Calculated properties

Formula & Symmetry & System & experimental value & Method & Remark & Result \\
\hline
La3Ni2S6 & I4/mmm & -2.4% biaxial strain in the (001) plane & - & DFT-r2SCAN & - & density of states within about 0.4 eV of the Fermi level 0.422 states/eV per atom; energy relative to the unstrained cell 15.16 meV/atom; mean in-plane stress, positive in tension -4.763 GPa \\
yttrium orthoaluminate perovskite & - & biaxially strained by +0.5% in the (001) plane & unstrained YAlO3 (P63/mmc): volume = 12.34 Å³/atom (diffraction) & DFT-PBEsol & - & volume 10.2 Å³/atom \\
Mg$_{5}$CdTe$_{6}$ & P3m1 & - & - & DFT (LDA) & - & volume 32.3 Å³/atom \\
AuAlS2 & I-42d & - & - & DFT (LDA) & without LO-TO splitting & highest zone-center phonon frequency 459 cm-1 \\
Zn$_{2}$HgCdS$_{4}$ & Pm & - & - & DFT-PBEsol & - & bulk modulus 68 GPa \\
RuMg$_{2}$H$_{6}$ & Fm-3m & - & - & DFT (LDA) & - & mean electron effective mass 0.68 m_e \\
GaHgCuIr & I-4m2 & - & - & v2-sregTM & - & density of states within about 0.2 eV of the Fermi level 0.371 states/eV per atom; mean Fermi velocity 6.446 10⁵ m/s \\
CGa$_{4}$Cl$_{6}$O & R3m & - & - & DFT (LDA) & - & mean electron effective mass 1.06 m_e \\
V2CrRu9 & P4/mmm & - & - & MACE-MPA-0 (machine-learned potential) & - & bulk modulus 263 GPa \\
LuBiO4 & P21/c & +0.5% uniaxial strain along [001] & - & DFT-PBEsol & - & energy relative to the unstrained cell 0.188 meV/atom; uniaxial stress, positive in tension 0.931 GPa \\
IrSn2 & I4/mcm & - & IrSn2 (Fm-3m): volume = 21.22 Å³/atom (diffraction) & DFT-PBEsol & - & volume 19.5 Å³/atom \\
HfSSe & P6$_{3}$mc & [1-100] axis strained uniaxially by +1.5% & - & rev-vdW-DF2 & - & energy relative to the unstrained cell 1.908 meV/atom; uniaxial stress, positive in tension 1.791 GPa \\